GGA-PBEsol predicts that AuZn$_5$ [P2$_1$/m, #11] (-0.75% (010) biaxial strain) has an atomic volume of 14.5 Å3/atom.
vdW-DF2 gives CdSnZn$_2$O$_4$ [P2/m, #10] a median energy of optical transitions of 4.369 eV.
EAM (force field) gives Ta4Mo3 [I4/mmm] (+2% uniaxial strain along [100]) an atomic volume of 17.0 Å3/atom.
MACE-MPA-0 (machine-learned potential) gives TaPt$_2$ [Fd-3m, #227] a modulus of rigidity (Hill average) of 110.0 GPa, a Young's modulus E in the Hill approximation of 285.7 GPa, a second-order elastic constant C$_{11}$ of 352.8 GPa, a second-order elastic constant C$_{12}$ of 179.7 GPa, a second-order elastic constant C$_{44}$ of 129.0 GPa and a polycrystalline Poisson's ratio ν (Hill average) of 0.299.
r²SCAN predicts that Hg2SnGeBi3P [P1] has a formation enthalpy of 0.13 eV per atom.
r²SCAN predicts that RuCuAl$_4$ [C2/m, #12] has a D(E) averaged from about 0.2 eV below to about 0.2 eV above E$_F$ of 0.203 states/eV per atom.
HSE predicts that Ca$_4$Hf$_3$O$_{10}$ [I4/mmm, #139] has a density of 6.109 g cm⁻³, a mean nearest-neighbor separation of 2.144 Å, a lattice constant a of 4.062 Å and a Hf-site bond length averaged over the 6 nearest neighbours of 2.035 Å.
r²SCAN gives Ga$_6$AlN$_2$As$_5$ [Cm, #8] (uniaxial strain ∥ [010]: -2.4%) a strain energy of 4.948 meV atom⁻¹ and a stress along the uniaxial loading direction (positive for tension) of -3.548 GPa.
GGA-PBEsol gives Hf$_3$Cu [P4/mmm, #123] a formation enthalpy of -0.09 eV per atom.
BLYP predicts that Mg$_3$Ag$_4$Al [I4/mmm, #139] has a D(E) averaged from about 0.2 eV below to about 0.2 eV above E$_F$ of 0.224 states/eV per atom.
PET-OMAD-S (machine-learned potential) gives Hf$_3$Ir$_5$ [Pbam, #55] a K$_0$ of 241 GPa.
PET-OMat-S (machine-learned potential) gives AuCuCoSn [Ama2, #40] a frequency of the lowest Γ-point optical mode (negative values denote imaginary frequencies) of 38.71 cm-1.
DD-RSH-CAM predicts that Sn2TiO4 [P42/mbc] (-3% uniaxial strain along [110]) has a calculated bandgap energy of 2.06 eV. Experimentally, unstrained Sn2TiO4 (P42/mbc) has a band gap of 1.5 eV (powder, surface photovoltage spectroscopy).
GGA-PBEsol predicts that CaYFe$_2$O$_5$ [P4/mmm, #123] (cell parameters taken from BaYFe$_2$O$_5$) has a magnetization M of 0.77 Bohr magnetons per atom.
HSE predicts that TiSb3P [Pm] has a calculated bandgap energy of 0.00 eV.
r²SCAN predicts that Sb$_2$O$_5$ [Pbam, #55] (remark: doubtful: the gap is so narrow that the bands may be crossed or inverted) has a calculated bandgap energy of 0.02 eV. In the lab, Sb2O5 (phase not stated) shows a band gap of 3.0 eV (anodic passive film on the metal).
SevenNet-l3i5 (machine-learned potential) predicts that Na4Cu2I5Cl [C2/m] (remark: without LO-TO splitting) has an ω$_{max}$(Γ) of 179 cm-1.
HSE06+D3 gives Ga$_3$Se$_2$S [P3m1, #156] a calculated bandgap energy of 2.00 eV.
GGA-PBEsol gives Heusler TiRu$_2$Al [Fm-3m, #225] an atomic volume of 13.7 Å3/atom.
B1WC predicts that Al2GaInBSb5 [Cm] has a calculated bandgap energy of 0.82 eV.
GGA-PBEsol gives TiAu$_2$Zn [P4/mmm, #123] a second-order elastic constant C$_{12}$ of 126.0 GPa, a second-order elastic constant C$_{13}$ of 134.9 GPa, a second-order elastic constant C$_{33}$ of 180.4 GPa, a second-order elastic constant C$_{44}$ of 78.22 GPa, a max. atomic spin moment m$_s$ of 0.623 μB and a polycrystalline Poisson's ratio ν (Hill average) of 0.369.
GGA-PBEsol predicts that Cu$_2$AuGaSe$_4$ [I-42m, #121] (+1% (100) biaxial strain) has an atomic volume of 22.0 Å3/atom.
r²SCAN+rVV10 predicts that C10H14O4Pt [P-1] has a frequency of the lowest Γ-point optical mode (negative values denote imaginary frequencies) of 59.62 cm-1.
GGA-PBEsol predicts that MgAg$_2$Sn [P4/mmm, #123] has a frequency of the lowest Γ-point optical mode (negative values denote imaginary frequencies) of 76.54 cm-1.